First-principles data

Within PW91, ordered Sc0.5In0.5N (R-3m) is found to have a harmonic average of the effective mass of holes over crystal directions of 0.415 m₀. Within PBEsol, Ca2PI (R-3m) (-1.6% biaxial strain in the (11-20) plane) is found to have a unit-cell parameter a of 4.207 angstrom, a c-axis length of 21.64 angstrom, a mass density of 3.532 g/cm3, a mean nearest-neighbour distance of 2.912 angstrom, a shortest Ca–neighbor distance in the first coordination shell of 2.793 angstrom and a maximum first-shell Ca–neighbour separation r_max of 2.822 angstrom. As measured, unstrained Ca2PI (R-3m) has a = 4.31, c = 22.19 Å (diffraction). ordered Ge0.75Si0.25 (P-4m2) (-3% biaxial strain parallel to (001)) was studied in r²SCAN, where its lattice strain Δd/d0 of the (001) planes equals 2.061 %. In3BP4 (P-43m) was studied in PBE, where its ΔEf equals -0.1 eV atom⁻¹. TiSiC (I-4m2) was studied in PET-OMAD-S (machine-learned potential), where its cell volume per atom equals 11 Å3/atom. hcp Ag (P63/mmc) was studied in PET-OMAD-S (machine-learned potential), where its Voigt–Reuss–Hill shear modulus equals 40.88 GPa, its modulus of elasticity (Hill average) equals 109.6 GPa, its elastic stiffness coefficient c11 equals 174.0 GPa, its elastic stiffness coefficient c12 equals 89.49 GPa, its elastic stiffness coefficient c13 equals 80.68 GPa and its elastic stiffness coefficient c33 equals 183.2 GPa. Experimentally, Ag (Fm-3m) has a shear modulus of 29 GPa (polycrystal, cast block, average over directions, torsion) and a Young's modulus of 79 GPa (polycrystal, 291 K, worked, static or longitudinal vibrations). gamma-TiAl (P4/mmm) (P = 20 GPa) was studied in r²SCAN (remark: without LO-TO splitting), where its ω_max(Γ) equals 390 cm-1. rock-salt HfN (Fm-3m) ([001] axis strained by +3%, remaining dimensions unchanged) was studied in PBEsol, where its product of resistivity and electron mean free path in the ab plane equals 6.503 10⁻¹⁶ Ω m², its ρλ product along [001] equals 6.985 10⁻¹⁶ Ω m², its energy difference ΔE with respect to the unstrained lattice equals 17.78 meV per atom and its uniaxial stress (+ tensile, − compressive) equals 15.87 GPa.